DFT results

- BeF₂ (space group P6₂22, hexagonal): HSE06@PBE theoretical band gap 10.4 eV
- Mg2SnSiO6 (space group R3): DFT (PBE) electron effective mass 0.36 m0
- cassiterite (SnO₂): DFT (PBEsol) ΔH_f -1.5 eV atom⁻¹; vs measured: formation enthalpy -580.7 kJ/mol (tetragonal, 298 K)
- InTe (space group Pm-3m, cubic): PBE+D3(BJ) E − E_rocksalt 189.5 meV atom⁻¹
- GaPO₄ (space group I-4, tetragonal), +3.6% [110] uniaxial strain: rSCAN electron effective mass 0.55 m0
- TaMoO₄ (space group P2₁/c, monoclinic): DFT-LDA DOS near E_F (about ±0.4 eV) 0.492 states/eV per atom, spin polarization around the Fermi energy 10.08 %, maximum site-projected spin moment 1.767 Bohr magnetons
- Cr₂Te₃ (space group P-31c, trigonal): r2SCAN meta-GGA magnetization M 1.2 μB/atom; vs measured: net moment 0.8 μB/atom (from magnetisation measurements)
- cubic AlP, (001) plane strained biaxially by -2%: HSE06@PBE theoretical band gap 2.1 eV; vs measured: unstrained AlP (F-43m): band gap 2.45 eV (300 K, indirect)